| compound | symmetry | observed | functional | volume [Å³ per atom] |
|---|---|---|---|---|
| Sm2Mn3Sb4S12 | C2/m | volume 22.05 Å³/atom (293 K, diffraction) | PBE+U | 22.8 |
| La2O2Te | I4/mmm | volume 22.26 Å³/atom (diffraction) | BLYP | 23.8 |